Calculated properties

HSEsol+SOC run on Mo2O3 in #167 finished: mean atomic volume = 10.1 Å³/atom
PBEsol run on ordered CuSn0.5Ge0.5Te2 in #42, cell parameters taken from Na2SnGeTe4 finished: nearest-neighbor distance averaged over all atoms = 2.688 Å, mean distance d_avg of the 4 nearest atoms from the Cu site = 2.794 Å
PET-MAD-S 1.6 (machine-learned potential) run on Pb2SnS3 in #71, biaxially strained by +0.5% in the (010) plane finished: mean atomic volume = 26.3 Å³/atom
vdW-DF-cx run on AgInTe2 in #160 (remark: without LO-TO splitting) finished: highest-frequency Γ mode without LO–TO splitting = 184 cm-1; vs experimental value: AgInTe2 (I-42d): highest zone-centre phonon 168 cm⁻¹ (far-infrared reflectivity)
r2SCAN run on Li2NaInCl6 in #146, -2.4% (10-10) biaxial strain, out-of-plane dimension fixed (remark: without LO-TO splitting) finished: highest-frequency Γ mode without LO–TO splitting = 303 cm-1
r²SCAN+D3(BJ)-ATM run on Li2RaGeSe4 in I-42m, -1.6% biaxial strain in the (001) plane finished: mean atomic volume = 26.1 Å³/atom
HSE06 run on SrCa2F6 in #162, biaxially strained by +1.6% in the (0001) plane finished: wavenumber of the lowest-lying optical phonon at the Brillouin zone centre (negative if imaginary) = 79.74 cm-1
LDA run on WRu2Si in #123 finished: elastic Debye temperature θD = 487.4 K
PBEsol run on ScRh2PtB in #123 finished: mean atomic volume = 13.8 Å³/atom
r2SCAN run on rhombohedral AlF3 finished: mean atomic volume = 10.7 Å³/atom; vs experimental value: volume 10.90 Å³/atom (diffraction)
HISS run on Ni2B in #140, -2.4% axial strain in the [001] direction finished: mean atomic volume = 8.3 Å³/atom; vs experimental value: unstrained Ni2B (I4/mcm): volume 8.82 Å³/atom (diffraction)
rVV10 run on Sn3S2Se4 in #164, biaxially strained by +3% in the (0001) plane (remark: doubtful: it relaxed to a cell whose proportions differ from the given one's by over 8%; without LO-TO splitting) finished: highest-frequency Γ mode without LO–TO splitting = 270 cm-1